Simulation summary

compound; space group; case; method; result; experiment
tetragonal BiOI; P4/nmm; -; G0W0 with spin-orbit coupling; calculated band gap E_g 2.4 eV; band gap 1.9 eV (tetragonal, powder, UV-vis diffuse reflectance)
Mg2Si; Pnma; -; DFT-r2SCAN; "solar absorptance of a flat surface 47 %; −ε_1/ε_2 at 633 nm 0.00; R(633 nm) 55 %; T_vis (daylight, 10 nm thick film) 13 %"; -
zincblende SrTe; -; -; DFT-HSE06; volume per atom 52 Å3/atom; -
KInO4H4; I-4, tetragonal; -; DFT-r2SCAN; volume per atom 15 Å3/atom; -
LaSrO2; P4/nmm, tetragonal; -; DFT-PBEsol; "electron-phonon resistivity at room temperature along the direction of highest conductivity 21.83 uOhm cm; electrical resistivity anisotropy ratio (max/min) 17.04; square-wire resistivity ρ (w = 8 nm, T = 300 K) 38.6 uOhm cm"; -
AlTh; Cmcm, orthorhombic; -; DFT-r2SCAN; "ρ_calc 7.96 g/cm^3; formation energy ΔE_cp relative to the most competing phases 17 meV/atom; cohesive energy E_c 5.13 eV/atom; density of states at the Fermi level 0.83 per eV per atom"; density 8.111 g/cm³ (X-ray density)
ThRuI; P-3m1; -; DFT-r2SCAN; "ρ_calc 7.98 g/cm^3; formation energy ΔE_cp relative to the most competing phases 35 meV/atom; cohesive energy E_c 5.37 eV/atom; density of states at the Fermi level 0.49 per eV per atom"; -
Bi6AgS9; C2/m, monoclinic; -; r2SCAN+rVV10; formation energy per atom -0.4 eV/atom; -
In4Tl4IrAc2; P4/mmm, tetragonal; -; anisotropic Eliashberg theory in PBEsol; superconducting critical temperature T_c (anisotropic Migdal–Eliashberg) 0.2 K; -
HfSrP2; R-3m, rhombohedral; -; DFT-PBEsol; ρ(300 K) 32 uOhm cm; -
HgCs3AsS; P63mc, hexagonal; -; DFT-HSE06; "calculated minimum vertical gap between the valence and conduction bands 2.13 eV; calculated E_g^SOC 1.81 eV"; -
Ac2RaTe3S3; C2/m, monoclinic; -; r2SCAN+rVV10; "minimum plasma frequency over polarization directions 0.12 eV; solar absorptance of a flat surface 42 %; −ε_1/ε_2 at 1064 nm 6.57; R(1064 nm) 71 %; T_vis (daylight, 10 nm thick film) 89 %; absolute reflectance anisotropy between polarizations at 1064 nm 74 points"; -
LiBrO3·H2O; P1, triclinic; -; DFT-HSE06; calculated band gap E_g 5.4 eV; -
IrO3; R-3c; -; DFT-r2SCAN; volume per atom 11 Å3/atom; -
ZnHfF6; P312; -; DFT-r2SCAN; "high-frequency dielectric constant 2.30; lowest zone-centre optical mode frequency 109 1/cm; frequency of the highest optical mode at the Γ point (LO–TO splitting included) 630 1/cm"; -
BeCd3Te4; P-43m, cubic; -; DFT-HSE06; calculated band gap E_g 2.0 eV; -
Li2MgPb3; P-3m1; -; linear response in r2SCAN; λ_ep 0.90; -
WNa2O4; C2/c, monoclinic; -; r2SCAN, of the electrons alone, at long wavelengths; "refractive index n 1.796; optical anisotropy Δn 0.136"; WNa2O4 (Fd-3m): refractive index 1.679 (powder, at 589 nm, grain immersion)
TlInSe2; R-3m; -; DFT-r2SCAN; "ρ_calc 7.27 g/cm^3; formation energy ΔE_cp relative to the most competing phases 25 meV/atom; cohesive energy E_c 3.04 eV/atom"; TlInSe2 (tetragonal, I4/mcm): density 7.18 g/cm³ (single crystal, 293 K)
ScGaO3; R3m; -; DFT-r2SCAN; volume per atom 11 Å3/atom; -
In3NaO2F6; P-3m1, trigonal; -; Boltzmann equation in r2SCAN; "coherence fraction κ_C/(κ_P + κ_C) at room temperature from r2SCAN BTE calculations 6 %; avg. lattice thermal conductivity (LTC) at room temperature with the r2SCAN meta-GGA 4.75 W/m-K; κ_ph anisotropy ratio (max/min, 300 K, r2SCAN-BTE) 5.38; minimum over directions of the lattice thermal conductivity κ_l at room temperature from r2SCAN Boltzmann transport 1.21 W/m-K; mean relative phonon linewidth at room temperature (r2SCAN) 2.9 %"; -
MoBi2O6; Fmm2, orthorhombic; -; r2SCAN+rVV10; volume per atom 14 Å3/atom; MoBi2O6 (Pca21): volume 13.59 Å³/atom (diffraction)
Sc4Se4S; I4/m, tetragonal; wavelength: 633, thickness: 200; PBEsol, for the best-conducting or the mean polarisation; energy ħω_pl of the lowest plasma resonance (highest-conductivity or mean polarisation) 1.32 eV; -
Zr3Si2; P4/mbm, tetragonal; -; DFT-PBEsol; "ρ_calc 6.02 g/cm^3; density of states at the Fermi level 0.81 per eV per atom"; density 5.88 g/cm³ (U3Si2 type)
Pt2YB; P6222, hexagonal; -; DFT-r2SCAN; magnetization M 0.0 μB per atom; -
CsAgO; I4/mmm; -; G0W0 with spin-orbit coupling; calculated band gap E_g 3.0 eV; -
OsZr5; C2/m, monoclinic; -; DFT-PBEsol; "logarithmically averaged phonon energy ħω_log 13.8 meV; λ_L (clean limit) 65 nm; ξ_clean 33 nm; Fermi-surface variation of the superconducting energy gap Δ 25 %; λ_ep⟨(ħω)²⟩ 209 meV²"; -
CdLa8Ba3Se16; P-4, tetragonal; -; r2SCAN+rVV10; volume per atom 28 Å3/atom; -
NiRhBe2; Fm-3m; -; phonons alone in r2SCAN, at 300 K; mean free path of conduction electrons at room temperature with the r2SCAN meta-GGA 25.7 nm; -
rhombohedral AlBiO3; -; -; r2SCAN, for one domain at 0 K; absolute c-axis piezoelectric strain coefficient d_33 17.7 pC/N; -
AgCuTeBr6; R3; -; r2SCAN+D4, averaged at 300 K; average hole effective mass 3.10 m_0; -
Ni2SrSi; Pmmn, orthorhombic; -; r2SCAN+rVV10; magnetization M 0.0 μB per atom; -